Formula & Space group & Case & expt. & Functional & Remark & Result \\
\hline
FePSe₄ & C2/m, No. 12 & - & - & PBEsol+SOC & - & net moment 0.16 μB per atom \\
C₈H₆N₂O₂S₄ & P1̄, No. 2 & under 4 GPa pressure & - & HSE06+D3 & - & change in volume -17.91 % \\
NaLaTi2O6 & P4/mmm & -1.6% uniaxial strain along [110] & - & r2SCAN & - & lattice constant a 3.843 Å; lattice constant c 7.865 Å; density 5.056 g/cm³; mean distance to the nearest neighbour 2.078 Å; shortest distance from La to its first shell of neighbours 2.661 Å; longest distance from La to its first shell of neighbours 2.744 Å \\
CaTl₂Po₄ & I4/mmm, No. 139 & - & - & r2SCAN & - & energy of formation -0.45 eV per atom \\
CrPt & Pmma, No. 51 & -3% equibiaxial strain in (001) & unstrained CrPt (P4/mmm): ordered moment 2.2 μB (for Cr, neutron diffraction) & r2SCAN & - & density of states within about 0.4 eV of the Fermi level 0.963 states/eV per atom; largest spin moment on one atom 2.947 μB; energy relative to the unstrained cell 28.70 meV/atom; mean in-plane stress, positive in tension -11.24 GPa \\
La₂YScO₆ & P6̄m2, No. 187 & -1% axial strain in the [0001] direction & - & HSE06 & - & calculated smallest direct gap 3.036 eV; energy relative to the unstrained cell 2.128 meV/atom; uniaxial stress, positive in tension -3.341 GPa \\
CoPtFe₆ & P6̄m2, No. 187 & - & - & r2SCAN & not the ground state & net moment 2.44 μB per atom \\
Pt₄NiCu₃ & P4/mmm, No. 123 & - & - & PET-OMat-S (machine-learned potential) & - & volume 13.7 Å³ per atom \\
C₂H₄Sb₄ & P2₁/c, No. 14 & -1% equibiaxial strain in (010) & - & optB88-vdW & - & density of states within about 0.4 eV of the Fermi level 0.148 states/eV per atom \\
V₂Al & I4/mcm, No. 140 & - & - & PBEsol & - & energy of formation 0.09 eV per atom \\
Hg₂Mg₃SSe₄ & R3m, No. 160 & - & - & r2SCAN & - & hole mass (harmonic mean over directions) 0.243 m_e \\
KLiCrO₄ & I4̄, No. 82 & +2% equibiaxial strain in (001) & - & r2SCAN & - & calculated band gap 3.15 eV \\
Ti₅In₂ & C2/m, No. 12 & -1% axial strain in the [001] direction & - & r2SCAN & - & lattice constant a 9.832 Å; lattice constant b 3.930 Å; lattice constant c 6.614 Å; density 6.127 g/cm³; mean distance to the nearest neighbour 2.839 Å; shortest distance from Ti to its first shell of neighbours 2.820 Å \\
Ni3ZnO7 & R-3 & - & - & r2SCAN & doubtful & hole mass (harmonic mean over directions) 5.508 m_e \\
TaPt₃ & Pm3̄m, No. 221 & - & TaPt3 (Pmmn): volume 15.39 Å³/atom (diffraction) & PET-OMat-S (machine-learned potential) & - & volume 15.9 Å³ per atom \\
WPO4F & C2/c & +2% biaxial strain in the (001) plane & - & r2SCAN & - & volume 13.6 Å³ per atom \\
TiZrTaSe₆ & P3m1, No. 156 & - & - & rVV10 & - & volume 23.7 Å³ per atom \\
Ti4IrNi3 & R-3m & - & - & PBEsol & - & density of states within about 0.2 eV of the Fermi level 1.224 states/eV per atom \\
C₁₈H₄F₄N₄S₄ & P1̄, No. 2 & - & - & r2SCAN+D4 & - & calculated smallest direct gap 1.628 eV \\
PdCu & R3̄m, No. 166 & under 9 GPa pressure & - & r2SCAN-L & - & density of states within about 0.2 eV of the Fermi level 0.447 states/eV per atom; mean Fermi velocity 6.491 10⁵ m/s \\
C₄H₁₀F₄SnS₂ & P2₁/c, No. 14 & - & - & HSE06+D3 & - & mean electron mass 2.63 electron masses \\
ZrIn₆ & Fm3̄m, No. 225 & - & - & r2SCAN & - & energy of formation -0.17 eV per atom \\
C₂H₆N₁₀O₂ & P1̄, No. 2 & - & - & GW (G0W0@HSE06) & - & calculated smallest direct gap 6.478 eV \\
La2Sc6SbAs7 & Imm2 & - & - & SevenNet-l3i5 (machine-learned potential) & - & volume 23.4 Å³ per atom \\
Mo₃Au₅ & Cmmm, No. 65 & - & - & PET-OMat-S (machine-learned potential) & - & lowest optical phonon at the zone centre (negative if imaginary) 51.37 cm⁻¹ \\
Rb₃VSeTe₃ & R3m, No. 160 & - & - & PBEsol+DMFT & - & calculated band gap 0.76 eV \\
D019 Ni₃In & - & (0001)-layered antiferromagnetic order & - & PBEsol & - & net moment 0.00 μB per atom \\
CoRuNi₄Zn₂C₂ & I4/mmm, No. 139 & - & - & PET-OMat-S (machine-learned potential) & - & shear modulus (Hill average) 89.21 GPa; Young's modulus (Hill average) 233.5 GPa; elastic constant C11 289.6 GPa; elastic constant C12 188.6 GPa; elastic constant C13 107.4 GPa; elastic constant C33 453.4 GPa \\
BeTl₂GeTe₄ & Fmm2, No. 42 & - & - & vdW-DF2 & doubtful: it includes the strain energy of another functional's geometry & energy of formation -0.17 eV per atom \\
HfNbS₄ & P3̄m1, No. 164 & +2.4% axial strain in the [11̄00] direction & - & r2SCAN+rVV10 & - & volume 21.2 Å³ per atom \\
H₈Zn₃P₂O₁₂ & P2₁/c, No. 14 & - & - & HSE06 & - & mean distance from the Zn site to its first shell of neighbours 2.093 Å \\
Sn₄Zn₄Te₃Se₅ & Cmm2, No. 35 & ordered Cmm2 structure with 58% unlike-atom pairs & - & r2SCAN+rVV10 & - & lattice constant a 8.622 Å; lattice constant b 8.696 Å; lattice constant c 12.08 Å; density 5.551 g/cm³; mean distance to the nearest neighbour 2.684 Å \\